DFT results

With DFT (r2SCAN), we obtain for ordered Sc0.5Al0.5N (space group #166) (uniaxial [11-20] strain of +3%) (remark: without LO-TO splitting) an ω_max(Γ) of 693 cm⁻¹. With DFT-PBEsol, we obtain for Zn2SiO4 phase II (uniaxial [001] strain of +2.4%) a volume per atom of 11.4 A^3/atom. Measurements on unstrained Zn2SiO4 (R-3) find a volume of 12.42 Å³/atom (diffraction). Calculations on Be3Zn3SSe5 (space group P3m1) with DFT-PBEsol yield a harmonic mean of the directional hole effective masses of 0.399 m₀. With PET-OMAD-S (machine-learned potential), we obtain for PdPtSi2 (space group #31) (under biaxial strain of +2% in the (010) plane) a volume per atom of 15.0 A^3/atom. Calculations on cubic HfO2 (space group Fm-3m) with MACE-MPA-0+D3(BJ) (machine-learned potential) yield a volume per atom of 10.7 A^3/atom. In the lab, it shows a volume of 11.15 Å³/atom (diffraction). Calculations on AlIn2As2Sb (space group #119) with hybrid DFT (HSE06) yield a theoretical bandgap of 0.57 eV. Calculations on Ti2HfPb3O9 (space group #65) with SevenNet-l3i5 (machine-learned potential) yield a volume per atom of 13.2 A^3/atom. Calculations on TiAl2SrO6 (space group #123) with DFT (r2SCAN) yield a harmonic mean of the directional hole effective masses of 0.674 m₀.